Computed values

BLYP gives BeHgCdSe3 in Imm2 a volume of 26.9 Å^3/atom.
DFT (r2SCAN) gives Al6As5Sb in P3m1 a volume of 23.9 Å^3/atom.
DFT (r2SCAN) gives Sc3InN4 in Pmmn a volume of 11.7 Å^3/atom.
DFT (r2SCAN) gives ZrGeO₄ in Pmn2₁ a volume of 11.1 Å^3/atom. As measured, ZrGeO4 (I41/a) has a volume of 10.41 Å³/atom (diffraction).
HISS+SOC predicts that PtIrGeSi in Pmn2₁ has a volume of 14.9 Å^3/atom.
PET-OMat-S (machine-learned potential) gives BiTl₃Te₄ in I4/mmm a volume of 34.4 Å^3/atom.
MS0 predicts that PtRh₂Co in I-4m2 has a volume of 13.3 Å^3/atom.
DFT (r2SCAN) gives ZnCr₆Si in P4/mmm (remark: doubtful) a volume of 13.1 Å^3/atom.
SevenNet-0 (machine-learned potential) predicts that rutile HfO₂ has a volume of 12.7 Å^3/atom. When HfO2 (P21/c) is measured, the volume is 11.53 Å³/atom (diffraction).
HISS gives HfTa2Mo3C6 in P4/mmm a volume of 10.6 Å^3/atom.
PET-OMAD-S (machine-learned potential) gives ordered Ge₀.₅Si₂.₅N₄ in F-43m (2 GPa) a volume of 8.5 Å^3/atom.
DFT (PBEsol) gives WNb₃O₈ in Pm-3m (under uniaxial strain of +1.6% in the [111] direction) a volume of 10.0 Å^3/atom.